Task: estimate the r2SCAN result for KNiF2Cl2 in P4/mmm.
Answer: mean atomic volume 18.5 Å³ per atom

Task: estimate the TASK result for Sr₂Ca₂Bi₂S in I4/mmm (-1.5% uniaxial strain parallel to [001]).
Answer: calculated lowest direct bandgap 1.953 eV

Q: What does r2SCAN give for PtIn₂ in Fm3̄m (under +1.5% shear between [110] and [001])?
A: The frequency of the lowest Γ-point optical mode (negative values denote imaginary frequencies) is 134.4 cm-1.

Task: estimate the PBEsol result for RuWO4 in I41md.
Answer: mean atomic volume 10.8 Å³ per atom

In the lab, C4S6 (P21/c) shows a volume of 19.03 Å³/atom (293 K, diffraction).
Q: What does SevenNet-0+D3(BJ) (machine-learned potential) give for C4S6 in P21/c?
A: The mean atomic volume is 17.7 Å³ per atom.

Q: What does HSE06+BSE give for SrNa₆F₈ in R3̄ (same cell size and shape as SrAg₆F₈) (remark: doubtful: differences from other cells or methods may come from unequal k-meshes, smearings or other settings)?
A: The ground-state direct-exciton binding energy is 1.865 eV, the excitation energy of the lowest-lying bright excitonic state is 5.487 eV and the refractive index at 589 nm including excitonic effects is 1.446.

Q: What does HSE06 give for In₃GaAs₄ in R3m (remark: doubtful: it includes the strain energy of another functional's geometry)?
A: The E_form is -0.36 eV atom⁻¹.

Task: estimate the r2SCAN result for In₂SeBrCl₃ in Fmm2 (remark: doubtful).
Answer: effective mass of electrons 0.81 m₀

Task: estimate the HSE06 result for MgTaRh2 in P4/mmm (remark: doubtful: it relaxed to a cell whose proportions differ from the given one's by over 8%).
Answer: mean atomic volume 15.5 Å³ per atom

Task: estimate the PBEsol result for Al2B2AsBi3 in C2.
Answer: bulk modulus 66 GPa

Q: What does Stillinger-Weber (force field) give for Cd₃Zn₂Te₅ in I4̄m2?
A: The mean atomic volume is 31.6 Å³ per atom.

Q: What does PBEsol give for AgBiSeF₂ in Cmcm?
A: The mean electronic dielectric constant ε∞ is 5.729 and the orientationally averaged refractive index in the long-wavelength limit is 2.394.

Task: estimate the PET-MAD-S 1.6 (machine-learned potential) result for Cu₅Bi in C2/m.
Answer: frequency of the lowest Γ-point optical mode (negative values denote imaginary frequencies) -32.23 cm-1

Task: estimate the PBEsol result for ZrSi2C3 in Imm2 (-3% uniaxial strain along [010]).
Answer: mean atomic volume 11.9 Å³ per atom

Task: estimate the r2SCAN result for RuCo₃Al₄ in P4/mmm.
Answer: E_form -0.58 eV atom⁻¹

Q: What does r2SCAN give for Cs₄ZnSb₂ in R3̄m (same cell size and shape as Fr₄ZnSb₂)?
A: The calculated lowest direct bandgap is 1.314 eV.

Q: What does HSE06+BSE give for SrAl₂S₂Se₂ in Cccm?
A: The refractive index at 589 nm including excitonic effects is 2.407.

Q: What does PBEsol give for SnGe3Si2N8 in R3m?
A: The single-crystal elastic constant C13 is 100.0 GPa, the single-crystal elastic constant C33 is 515.0 GPa, the single-crystal elastic constant C44 is 130.8 GPa, the Voigt-Reuss-Hill Poisson ratio ν_VRH is 0.241, the Vickers hardness predicted by an empirical model is 22.91 GPa and the polycrystalline P-wave velocity is 8.589 km s⁻¹.

Q: What does SG4 give for Li2HfCl6 in R-3 (remark: doubtful: it includes the strain energy of another functional's geometry)?
A: The E_form is -1.81 eV atom⁻¹.

In experiments on Al0.8Sc0.2N (alloy, P63mc), the band gap is 5.0 eV (film, absorption edge from spectroscopic ellipsometry).
Task: estimate the AK13 result for ScAl₄N₅ in I4̄m2 (-1.5% uniaxial strain parallel to [100]).
Answer: calculated lowest direct bandgap 3.635 eV

Task: estimate the HSE06 result for Cd₃Mn₃Se₄Te₂ in P3m1 (remark: not the ground state).
Answer: largest local magnetic moment (spin contribution) 4.599 μ_B

Q: What does r2SCAN give for NaAgS in P4/nmm?
A: The calculated lowest direct bandgap is 0.781 eV.

Task: estimate the PET-OMAD-S (machine-learned potential) result for WNi2 in P6/mmm (remark: without LO-TO splitting).
Answer: ω_max(Γ) 323 cm-1

Q: What does HSE06 give for ZnBiP in I2₁2₁2₁?
A: The electronic DOS in a window of about ±0.2 eV centered on the Fermi energy is 0.015 states/eV per atom, the Hill-averaged shear modulus GH is 29.08 GPa, the Hill-averaged Young's modulus is 71.06 GPa, the Voigt-Reuss-Hill Poisson ratio ν_VRH is 0.222, the polycrystalline P-wave velocity is 3.386 km s⁻¹ and the transverse sound velocity vt of the polycrystalline aggregate is 2.025 km s⁻¹.